Zr4SSe7 in P3m1 by HSE06+D3(BJ) => calculated bandgap 1.04 eV
Ti5Ir in P4/mmm by AM05 => calculated bandgap 0.00 eV
Ta2O5 in Cmmm, at 9 GPa by DFT (PBEsol) => calculated bandgap 2.16 eV; vs observed: Ta2O5 (phase not stated) at ambient pressure: band gap = 3.9 eV
NiPtAg2O4 in P2/m, uniaxially strained by +3% along [010], zero transverse strain by DSH (remark: doubtful: the k-points may have missed a band edge, or a crossing of bands) => calculated bandgap 2.07 eV
CdZnSSe in P3m1, biaxial ε∥ = -0.8%, (0001) plane by HSE06 hybrid DFT => calculated bandgap 2.18 eV; vs observed: Cd0.5Zn0.5S0.5Se0.5 (wurtzite, P63mc): band gap = 2.43 eV (film, 300 K, optical transmission)
Ba2AgCuBi2 in P-6m2 by HSE06 hybrid DFT => calculated bandgap 0.00 eV
In2S in Cmcm by HSE12s => calculated bandgap 0.00 eV
Ba2Se3 in I41md by mBJ => calculated bandgap 1.42 eV
monoclinic ZrO2 by DD-r2SCANH => calculated bandgap 5.95 eV; vs observed: band gap = 5.83 eV (monoclinic, direct)
Mo2RuAg in P4mm by optB88-vdW => calculated bandgap 0.00 eV
Na2HOCl in P4mm by optB88-vdW => calculated bandgap 3.86 eV
half-Heusler ZnNiSb by PBEsol+DMFT => calculated bandgap 0.00 eV
SrHfV2O8 in C2/m by HSE06 hybrid DFT => calculated bandgap 4.61 eV
Mo2IrSi3 in P4/mmm, +3% biaxial strain parallel to (110), zero out-of-plane strain by HSE06 hybrid DFT => calculated bandgap 0.00 eV
Ba4Sn3GeO12 in P1 by HSE06 hybrid DFT => calculated bandgap 4.06 eV
SrLaPd2As2 in C2/m by DFT (PBEsol) => calculated bandgap 0.00 eV
GaGeTe in C2/m, +2.25% strain applied along the [100] axis by HSE06 hybrid DFT => calculated bandgap 0.64 eV
TeSbI in P21/m by rVV10 => calculated bandgap 0.75 eV; vs observed: TeSbI (phase not stated): optical gap = 1.25 eV (along c, E parallel to c)
Mg2V2IBr7 in Cm by HISS (remark: not the ground state) => calculated bandgap 5.02 eV
Pb4GeSn3 in P2 by BEEF-vdW => calculated bandgap 0.00 eV
LiScSe2 in R-3m by DFT-LDA => calculated bandgap 0.98 eV
NbMnFe in Imma by optB88-vdW => calculated bandgap 0.00 eV
MoPt2Au2 in P-3m1, +2% strain applied along the [1-100] axis by HSE06 hybrid DFT => calculated bandgap 0.00 eV
Zr4AgGa in I422, -1.6% strain applied along the [100] axis by DFT (PBEsol) => calculated bandgap 0.00 eV